Simulation summary

| compound | symmetry | system | theory | remark | result | observed |
|---|---|---|---|---|---|---|
| TaAu intermetallic | P4/mmm, #123 | - | RPA@r2SCAN | - | formation energy 0.0 eV per atom | - |
| MgNi5Sn | P4/mmm | - | rVV10 | - | bulk modulus B 125 GPa | - |
| half-Heusler ScAuSn | - | - | revTPSS | doubtful: it includes the strain energy of another functional's geometry | relative energy E_rel (reference: P-62m structure) -99.31 meV atom⁻¹ | - |
| In2Ga2S3Te | Pm | - | PET-OMat-S (machine-learned potential) | doubtful: it relaxed to a cell whose proportions differ from the given one's by over 8% | mean atomic volume 28 Å³/atom | - |
| hafnium silicate | F-43m, #216 | -2.4% axial strain in the [110] direction | GW (G0W0 from PBE) | - | calculated band gap 7.0 eV | unstrained HfSiO4 (amorphous): band gap 6.0 eV |
| ordered Cd0.5Zn0.5SiO3 | P3m1, #156 | - | DFT (r2SCAN) | - | effective mass of electrons 0.26 m₀ | - |
| Sc4Co3 | R-3m | - | DFT (r2SCAN) | - | bulk modulus B 100 GPa | - |
| LaCr4Se8 (lanthanum chromium selenide) | R-3m, #166 | spin-restricted | DFT (r2SCAN) | - | cell length a 6.952 Å; unit-cell edge length c 21.01 Å; crystal density 5.543 g/cm³; mean nearest-neighbour (NN) spacing 2.474 Å | - |
| ScPt2Ga7 intermetallic | I4/mmm, #139 | -2.4% (110) biaxial strain | DFT (r2SCAN) | - | cell length a 4.226 Å; unit-cell edge length c 19.07 Å; crystal density 9.015 g/cm³; mean nearest-neighbour (NN) spacing 2.591 Å; minimum first-shell distance around Pt 2.500 Å; longest Pt bond length in the first coordination shell 2.598 Å | - |
| zinc blende cadmium selenide | F-43m, #216 | - | DFT (LDA) | - | effective mass of electrons 0.04 m₀ | CdSe (F-43m): electron mass 0.119 m_e (film, doped, 10.5 nm, 4.2 K, cyclotron resonance) |
| C13H6F3I2N | P212121, #19 | - | HSE06+D3 | - | mean atomic volume 14 Å³/atom | volume 13.91 Å³/atom (120 K, diffraction) |
| CoFCl | P21/m | spins up-down-up-down | B3PW91 | - | highest spin moment of any atom 2.658 μB; energy relative to the state initialized with parallel spins -7.203 meV per Co atom | - |